DFT results

Crystal & Space group & System & Theory & Remark & E$_{form}$ [eV atom⁻¹] & experiment \\
\hline
cubic GeMgNi$_{2}$ & Fm$\bar{3}$m & - & MACE-MPA-0 (machine-learned potential) & - & -0.29 & - \\
MgHgZnS3 & P3m1 & - & SevenNet-l3i5 (machine-learned potential) & - & -0.59 & - \\
rhombohedral PbSc$_{2}$Te$_{4}$ & R$\bar{3}$m & - & rVV10 & - & -0.90 & - \\
orthorhombic InS$_{6}$Sr$_{2}$V & Pmm2 & - & vdW-DF2 & doubtful: it includes the strain energy of another functional's geometry & -1.40 & - \\
orthorhombic CdLiO$_{4}$P & Pnma & - & r²SCAN & doubtful: it includes the strain energy of another functional's geometry & -2.29 & - \\
cubic CoGaW$_{2}$ & Fm$\bar{3}$m & - & PBE & - & 0.36 & - \\
In6AlSb2As5 & Cm & - & PET-OMat-S (machine-learned potential) & - & -0.21 & - \\
Ge3C & P-6m2 & - & PBE & - & 0.58 & - \\
tetragonal As$_{3}$Cd$_{2}$Rb$_{5}$ & I4/mmm & - & LDA & - & -0.29 & - \\
hexagonal MnO$_{4}$Rb$_{6}$ & P6$_{3}$mc & - & r²SCAN & not the ground state; doubtful: it includes the strain energy of another functional's geometry & -1.28 & - \\
cubic Ca$_{3}$Sr & Pm$\bar{3}$m & - & MACE-MPA-0 (machine-learned potential) & - & 0.01 & - \\
tetragonal CoNiO$_{2}$ & P4/mmm & - & PBE & not the ground state; doubtful & -0.53 & - \\
tetragonal Rh$_{2}$TiW & P4/mmm & - & WC & - & -0.42 & - \\
monoclinic Co$_{2}$Fe$_{3}$ & C2/m & - & PBE & - & -0.04 & - \\
monoclinic B$_{4}$Fe$_{5}$Mn$_{5}$Si$_{2}$ & Cm & - & PET-OMat-S (machine-learned potential) & - & -0.41 & - \\
AlTaO4 & P-6m2 & - & PBE+D3(BJ) & - & -1.97 & - \\
ε-gallium(II) selenide & - & - & LDA & doubtful: it includes the strain energy of another functional's geometry & -0.55 & formation enthalpy -159 kJ/mol (298 K) \\
rhombohedral Hg$_{2}$SSe & R$\bar{3}$m & - & PET-OMat-S (machine-learned potential) & - & 0.00 & - \\
monoclinic Pb$_{5}$S$_{2}$Se$_{3}$ & C2/m & - & PBEsol & - & -0.54 & - \\
W2SSe3 & P-6m2 & - & rev-vdW-DF2 & - & -0.65 & - \\
orthorhombic HfNb$_{3}$O$_{8}$ & Cmmm & - & LAK & doubtful: it includes the strain energy of another functional's geometry & -3.06 & - \\
orthorhombic N$_{3}$Nb$_{2}$Ta & Cmcm & ordered Cmcm structure with 56% unlike-atom pairs & LDA & doubtful: it includes the strain energy of another functional's geometry & -1.53 & - \\
rhombohedral Ag$_{4}$Sb$_{2}$Sr & R$\bar{3}$m & - & PBE & - & -0.31 & - \\
cubic Al$_{4}$AsN$_{3}$ & P$\bar{4}$3m & - & PBE & - & -0.79 & - \\
Al3Nb3N8 & R-3m & - & optB88-vdW & doubtful: it includes the strain energy of another functional's geometry & -1.39 & - \\
rhombohedral CGeSnTi & R3m & - & r²SCAN & doubtful: it includes the strain energy of another functional's geometry & 0.30 & - \\
monoclinic Se$_{5}$TaTe$_{3}$W$_{3}$ & Pm & - & revTPSS & doubtful: it includes the strain energy of another functional's geometry & -0.43 & - \\
hexagonal MoReS$_{2}$Te$_{2}$ & P$\bar{6}$m2 & - & LDA & - & -0.41 & - \\
orthorhombic O$_{8}$SnTi$_{3}$ & Immm & - & r²SCAN+D3(BJ) & - & -2.96 & - \\
trigonal Mo$_{2}$SSe$_{2}$Te & P3m1 & - & PBE+D3(BJ) & - & -0.62 & - \\
hexagonal MoNbSe$_{4}$ & P$\bar{6}$m2 & - & r²SCAN+rVV10 & doubtful: it includes the strain energy of another functional's geometry & -0.85 & - \\
hexagonal CInMgTi & P$\bar{6}$m2 & - & PBEsol & - & -0.29 & - \\